| crystal | symmetry | system | method | remark | net magnetic moment μ [μB/atom] | experimental value |
|---|---|---|---|---|---|---|
| CrTe2 | C2/m | spins parallel | DFT (LDA) | - | 0.77 | CrTe2 (P-3m1): saturation moment per atom 0.7 μB (magnetisation) |
| Al1 O3 Ru1 | R-3, rhombohedral | - | v2-sregTM | - | 0.20 | - |
| Co7 Ni1 Ru2 | P3m1, trigonal | at p = 20 GPa | DFT-r2SCAN | - | 1.18 | - |
| Ni1 Pd1 Sb2 Yb2 | P-4m2, tetragonal | at the lattice parameters of Yb2PdPtSb2 | DFT-PBEsol | doubtful: the cells may be in different spin or electronic states, so their differences needn't come from the stated change | 0.10 | - |
| Co4 Fe4 Ni1 Pt1 | Amm2, orthorhombic | - | DFT-PBEsol | - | 1.73 | - |
| Cu1 Ir1 Mn1 Zn1 | F-43m, cubic | - | DFT-PBEsol | not the ground state | 0.95 | - |
| Ag5 Eu4 Sr1 | P4/mmm, tetragonal | - | WC | - | 2.85 | - |
| Mn1 O6 Ra1 Se1 | P312, trigonal | at p = 6 GPa | MS0 | - | 0.33 | - |
| In3 Mn1 Ru2 | P4/mmm, tetragonal | at the lattice parameters of MnCo2In3 | DFT-r2SCAN | - | 0.57 | - |
| CuAl2O4 | Fd-3m | +1% uniaxial strain along [111], other dimensions held | DFT-HSE06 | - | 0.14 | - |
| Ge1 Mn3 | P63/mmc, hexagonal | - | DFT (LDA) | - | 0.91 | Ge1 Mn3 (D0_22, I4/mmm): saturation moment per atom 0.23 μB (298 K, composition Mn3.4Ge) |
| PuCl3 (plutonium trichloride) | P63/mmc, hexagonal | - | LDA+U | - | 1.25 | - |